Computed values

When MgCdSeTe in Pmm2 is calculated with r²SCAN, the lowest optical phonon at the zone centre (negative if imaginary) is 50.33 cm⁻¹. When W$_2$Mn$_3$Si in P6$_3$/mmc, No. 194 (AFM stacking of FM (0001) layers) is calculated with GGA-PBEsol, the density of states within about 0.4 eV of the Fermi level is 1.125 states/eV per atom, the largest spin moment on one atom is 1.239 μB and the energy relative to the ferromagnetic start is 5.45 meV per Mn atom. We ran HSE06 on KMnSb in P4/nmm, No. 129 and found that its calculated smallest direct gap is 1.834 eV and its largest spin moment on one atom is 4.273 μB. Experimentally, KMnSb (P4/nmm) has an ordered moment of 4.1 μB (powder, for Mn, 11 K, neutron diffraction). When Li$_3$SbS$_4$ in I$\bar{4}$3m, No. 217 is calculated with LDA (remark: doubtful: it includes the strain energy of another functional's geometry), the energy of formation is -0.84 eV/atom. When InAlSb$_2$ in I$\bar{4}$2d, No. 122 is calculated with HSE06, the calculated smallest direct gap is 1.236 eV. We ran r²SCAN on LiCdAuSn in F$\bar{4}$3m, No. 216 and found that its density is 9.408 g/cm³, its mean distance to the nearest neighbour is 2.922 Å, its lattice constant a is 6.747 Å and its mean distance from the Cd site to its 8 nearest neighbours is 2.922 Å. When Ti$_2$VCu$_3$ in P3m1, No. 156 (at 8 GPa) is calculated with r²SCAN, the density of states within about 0.2 eV of the Fermi level is 0.853 states/eV per atom. We ran LDA on Hf$_3$Zr$_5$N$_8$ in P$\bar{6}$m2, No. 187 (+1.5% [0001] uniaxial strain, lateral dimensions fixed) and found that its density of states within about 0.4 eV of the Fermi level is 0.268 states/eV per atom, its energy relative to the unstrained cell is 4.308 meV/atom and its uniaxial stress, positive in tension is 8.382 GPa. When WMo in Imma, No. 74 (ε_[010] = -1.2%, uniaxial) is calculated with PET-MAD-S 1.6 (machine-learned potential), the energy relative to the unstrained cell is 1.939 meV/atom and the uniaxial stress, positive in tension is -3.259 GPa. We ran PBE+U on MnVO3 in P21/c and found that its energy of formation is -2.28 eV/atom. We ran rigid-ion Morse (force field) on TiSiO$_4$ in F$\bar{4}$3m, No. 216 and found that its volume is 20.0 Å³/atom. We ran PBE+U on Ca2Cr2BO7 in P-421m and found that its largest spin moment on one atom is 2.570 μB.